Simulation summary

HfNbN2 (space group P-6m2) | r²SCAN+rVV10 (remark: doubtful: it includes the strain energy of another functional's geometry) | formation energy: -1.5 eV/atom
Ga₃AlSb₄ (space group P3m1) | PBE+D3(BJ) | formation energy: -0.1 eV/atom
Cd₂MgSe₃ (space group P3m1) | LDA | formation energy: -0.7 eV/atom
Ga₆AlP₇ (space group R3m) | PBE | formation energy: -0.5 eV/atom
WMo2VSe8 (space group P-6m2) | LDA (remark: doubtful: it includes the strain energy of another functional's geometry) | formation energy: -0.7 eV/atom
delta-MoN (space group P6₃mc) | PBE+D2 (remark: doubtful: it includes the strain energy of another functional's geometry) | formation energy: -0.6 eV/atom; vs expt.: MoN (phase not stated): formation enthalpy -70 kJ/mol
Sc₂Al (space group P6₃/mmc) | LDA (remark: doubtful: it includes the strain energy of another functional's geometry) | formation energy: -0.4 eV/atom
SnSi₂Ge₃ (space group Imm2) | RPBE (remark: doubtful: it includes the strain energy of another functional's geometry) | formation energy: 0.1 eV/atom
Ir₂Ag₂AlAs (space group P4mm) | PBEsol | formation energy: -0.2 eV/atom
PbGe₃ (space group R3m) | PBEsol | formation energy: 0.2 eV/atom
WZr₂TiSi₄ (space group Pm) | r2SCAN (remark: doubtful: it includes the strain energy of another functional's geometry) | formation energy: -0.6 eV/atom
CuTi4AlSe8 (space group F-43m) | PET-OMat-S (machine-learned potential) | formation energy: -1.0 eV/atom
In2B2N3P (space group P3m1) | PET-MAD-S 1.6 (machine-learned potential) (remark: doubtful: it includes the strain energy of another functional's geometry) | formation energy: 0.3 eV/atom
NiAs-type CrSb (space group P63/mmc), started as P63/mmc | AM05 (remark: doubtful: it includes the strain energy of another functional's geometry) | formation energy: 0.2 eV/atom; vs expt.: formation enthalpy -5.999 kJ/mol (powder, 298 K, high-temperature direct synthesis calorimetry)
TaNbMo₂P₄ (space group Pmm2) | LAK (remark: doubtful: it includes the strain energy of another functional's geometry) | formation energy: -0.8 eV/atom
Fe₃PtCo (space group P4mm) | PBEsol (remark: doubtful) | formation energy: -0.1 eV/atom